First-principles data

crystal & space group & system & method & remark & result & measured \\
\hline
rhombohedral Cd$_{7}$S$_{5}$Se$_{2}$ & R3m & neutral Cd self-interstitial, 42-atom supercell, referenced to the pure elements & r²SCAN+rVV10 & doubtful: it includes the strain energy of another functional's geometry & defect formation energy 2.1 eV & - \\
orthorhombic Mg$_{3}$O$_{4}$Zn & Cmmm & - & LDA (VWN) & - & computed band gap 3.4 eV & - \\
Si$_{2}$W & - & thin (0001)-oriented layer, thickness ≈ 9 Å, As substituted for the outermost Si & PBEsol & - & work function 4.3 eV & - \\
ordered CdTe$_{0.75}$Se$_{0.125}$S$_{0.125}$ & F$\bar{4}$3m & - & Stillinger-Weber (force field) & - & VRH shear modulus G 22.61 GPa; Hill-averaged Young's modulus 58.25 GPa; highest Γ-point phonon frequency of the simulation cell 327.3 cm⁻¹; formation energy referenced to the P$\bar{4}$3m phases of Cd$_{4}$Te$_{3}$Se and Cd$_{4}$Te$_{3}$S 0.653 meV per atom; Voigt-Reuss-Hill Poisson ratio ν$_{VRH}$ 0.288; polycrystalline longitudinal sound velocity 3.627 km s⁻¹ & - \\
WSeS & C2/m & - & r²SCAN+D3(BJ)+SOC & - & average volume per atom 19 A^3/atom & - \\
monoclinic MoS$_{3}$SeW & Cm & - & PBEsol & doubtful: it includes the strain energy of another functional's geometry & E$_{f}$ -0.9 eV per atom & - \\
rhombohedral BiLiO$_{3}$ & R$\bar{3}$c & (11$\bar{2}$0) facet, 10.8 Å thick film & LDA & - & CBM depth below vacuum 7.5 eV & - \\
rhombohedral AsIn$_{4}$P$_{2}$Sb & R3m & Mg at the In position (next to 3 P and 1 Sb), 1 out of 16 & LDA & doubtful & net spin magnetisation per cell 0.000 μB; largest single-site spin moment (m$_{max}$) 0.000 μB & - \\
rhombohedral AlAsInSb & R3m & (11$\bar{2}$0) facet, 4.3 Å thick film & LDA & doubtful: it includes the strain energy of another functional's geometry & γ$_{surf}$ 0.5 J/m² & - \\
BiSb$_{3}$Te$_{6}$ & - & free-standing 2D crystal & HSE06@PBE & - & ionization potential 5.0 eV & - \\
W2Ni3Si & P63/mmc & - & PBE & - & average volume per atom 12 A^3/atom & - \\
monoclinic GeO$_{8}$Si$_{2}$Sn & C2 & - & PBEsol & - & E$_{f}$ -2.2 eV per atom & - \\
orthorhombic P$_{2}$SSi$_{2}$ & Cmc2$_{1}$ & (010) facet, 9.4 Å thick film & SevenNet-0 (machine-learned potential) & - & γ$_{surf}$ 0.5 J/m² & - \\
monoclinic Ge$_{3}$Sn$_{4}$ & C2/m & (001) facet, 18.5 Å thick film & r2SCAN & - & average DOS within approximately ±0.2 eV of the Fermi level 0.455 states/eV per atom & - \\
cubic C & Fd$\bar{3}$m & (111) facet, H-capped slab of thickness 4.1 Å & PBE0@PBE & - & CBM depth below vacuum 0.5 eV & - \\
orthorhombic CoSiTi & Pnma & (001) facet, 6.9 Å thick film & PBE & - & work function 3.8 eV & - \\
hexagonal PTi & P6$_{3}$/mmc & (11$\bar{2}$0) facet, 8.6 Å thick film & LDA & doubtful: it includes the strain energy of another functional's geometry & γ$_{surf}$ 2.1 J/m² & - \\
orthorhombic GeMgN$_{2}$ & - & - & PBE0@PBE & - & computed direct band gap 4.759 eV & GeMgN2 (Pna21): band gap 4.28 eV (film, optical transmittance) \\
InPd$_{3}$ & - & thin (100)-oriented layer, thickness ≈ 8 Å, indexed as {110} in the underlying tetragonal cell, Tl substituted for the outermost In & PW91 & - & average DOS within approximately ±0.2 eV of the Fermi level 0.594 states/eV per atom & - \\
trigonal CoNiSi$_{6}$Ti & P3m1 & neutral Co on the Ni site, 36-atom supercell, referenced to the pure elements & SevenNet-l3i5 (machine-learned potential) & - & defect formation energy -0.1 eV & - \\
orthorhombic BrGaS & Pmmn & - & PBE+D3(BJ) & - & computed direct band gap 1.472 eV & - \\
monoclinic Al$_{3}$Ni & C2/m & (010) facet, 5.6 Å thick film & PBE & doubtful: it includes the strain energy of another functional's geometry & γ$_{surf}$ 1.2 J/m² & - \\
monoclinic Co$_{5}$Ni & P2/m & (001) facet, 12.0 Å thick film & LDA & - & work function 5.2 eV & - \\
orthorhombic GeSi$_{2}$Sn & Pmm2 & neutral Si monovacancy (next to 2 Si and 2 Sn), biaxially strained by +2% in the (001) plane (tetragonal {001}), cell of 32 atoms, relative to the elemental phases & LDA & - & defect formation energy 2.3 eV & - \\
SrAg2AlSb & I4mm & Na substituting for Sr, 1 in 5 & LDA & - & unit-cell edge length a 4.441 angstrom; lattice parameter c 11.23 angstrom; average of the 16 shortest interatomic distances from the doping site 3.499 angstrom; ΔV$_{atom}$/V$_{atom}$ -0.628 % & - \\
zinc-blende InSb & F-43m & (110) surface, 6.9 Å film & r2SCAN & - & CBM depth below vacuum 4.4 eV & electron affinity 4.59 eV (single crystal, (110) face, photoelectric threshold minus gap) \\
rhombohedral NiO & R$\bar{3}$m & Al at the Ni position, 1 out of 14 & PBEsol & doubtful: the moment doesn't fit the electron count, so bands are partly filled on this k-mesh & net spin magnetisation per cell 1.604 μB; largest single-site spin moment (m$_{max}$) 1.258 μB & - \\
monoclinic Co$_{2}$IrNi$_{4}$PtSi$_{8}$ & Pm & - & GFN1-xTB (tight binding) & doubtful: it relaxed to a cell whose proportions differ from the given one's by over 8% & transverse elastic wave velocity in the polycrystal 2.635 km s⁻¹; Debye temperature from elastic constants 365.7 K & - \\
tetragonal LaMg$_{7}$ & P4/mmm & with +2% equibiaxial strain applied parallel to (001) & r2SCAN & - & average DOS within approximately ±0.4 eV of the Fermi level 0.478 states/eV per atom & - \\
rhombohedral AlAsBSb & R3m & (11$\bar{2}$0) facet, 7.8 Å thick film & r2SCAN & doubtful: it includes the strain energy of another functional's geometry & γ$_{surf}$ 0.8 J/m² & - \\
orthorhombic Ge$_{3}$Sn & Pmn2$_{1}$ & - & RPBE & - & average volume per atom 28 A^3/atom & - \\
B3 AlP & - & (110) facet, 3.9 Å thick film & r2SCAN & doubtful: it includes the strain energy of another functional's geometry & γ$_{surf}$ 0.8 J/m² & - \\